Simulation summary

When SrHOI (P6_3mc, No. 186) (at 1.5 GPa) is calculated with LDA, the calculated lowest direct band-gap energy E_dir is 3.373 eV.

We ran PBEsol on BaNi2Sn2O7 (I4/mmm) (remark: not the ground state) and found that its calculated band gap is 0.00 eV.

We ran GW (G0W0 from HSE06) on yttrium orthoaluminate (Pmc2_1, No. 26) and found that its calculated band gap is 6.92 eV.

We ran PBEsol on BaSr2SiO5 (Fmmm, No. 69) (remark: doubtful: the cell and its end members may not have kept one structure) and found that its energy of mixing ΔE_mix (reference states: Ba3SiO5 and Sr3SiO5, both in space group I4/mcm) is 42.85 meV per atom.

We ran LDA on Hf2SnS2Se4 (P3m1, No. 156) and found that its calculated band gap is 0.22 eV.

When Ir2AuZn3 (P4/mmm) is calculated with PBEsol, the intrinsic resistivity at 300 K is 7.5 μΩ·cm.

We ran HSE12 on ZrCu2Ni2Ga (Imm2, No. 44) (biaxial ε∥ = -1%, (001) plane) and found that its calculated band gap is 0.00 eV.

When CuSbSn (P4/nmm, No. 129) is calculated with BEEF-vdW, the ΔEf is 0.09 eV atom⁻¹.

When CaRhGe3 (I4mm, No. 107) is calculated with PET-OMAD-S (machine-learned potential), the mean atomic volume is 18.9 Å³/atom.

When ZrZnGa2 (P4/mmm) (at 1.5 GPa) is calculated with r2SCAN, the unit cell dimension a is 4.052 angstrom, the c is 3.973 angstrom, the crystal density is 7.536 g cm⁻³ and the avg. NN distance rNN is 2.837 angstrom.

When InGaPSb (Pmm2, No. 25) (biaxial ε∥ = +1%, (100) plane) is calculated with WC, the mean atomic volume is 27.7 Å³/atom.

We ran MS0 on MnNiPtAl (F-43m, No. 216) and found that its mean atomic volume is 13.3 Å³/atom.

We ran PBEsol on CsK2OI (P4/mmm, No. 123) and found that its ΔEf is -1.31 eV atom⁻¹.

We ran LDA on HgMg4SSe4 (R3m, No. 160) and found that its directionally averaged hole effective mass (harmonic mean) is 0.268 m0.

Measurements on LaAuO3 (Pbcm) find a volume of 15.02 Å³/atom (diffraction). We ran r2SCAN on LaAuO3 (Ama2) and found that its mean atomic volume is 15.1 Å³/atom.

We ran PBEsol on CsAg2RhCl6 (R-3, No. 148) and found that its ΔEf is -0.89 eV atom⁻¹.

In experiments on ZrO2 (P42/nmc), the band gap is 5.8 eV (tetragonal). We ran r2SCAN on zirconia (P4_2/nmc, No. 137) and found that its calculated band gap is 4.57 eV.

We ran Stillinger-Weber (force field) on Zn2HgSTe2 (Imm2, No. 44) and found that its mean atomic volume is 27.0 Å³/atom.

We ran r2SCAN on LaSbS2F2 (Pmn2_1, No. 31) (biaxial ε∥ = +2.25%, (001) plane) and found that its lowest zone-centre optic mode frequency (negative when imaginary) is -85.35 cm-1, its mean high-frequency relative permittivity is 5.696 and its polarization-averaged long-wavelength refractive index is 2.387.

When HfGaAl (P-6m2, No. 187) is calculated with PBEsol, the calculated band gap is 0.00 eV.

We ran optB88-vdW on CuCoS2 (P21/m) and found that its calculated band gap is 0.19 eV.

When WCu4 (I4/m) is calculated with r2SCAN, the intrinsic resistivity at 300 K is 35.8 μΩ·cm.

When HfZr2SSe5 (P3m1, No. 156) is calculated with rVV10, the directionally averaged hole effective mass (harmonic mean) is 0.264 m0.

We ran optB88-vdW on SnHfSi2O7 (C2, No. 5) and found that its mean atomic volume is 12.9 Å³/atom.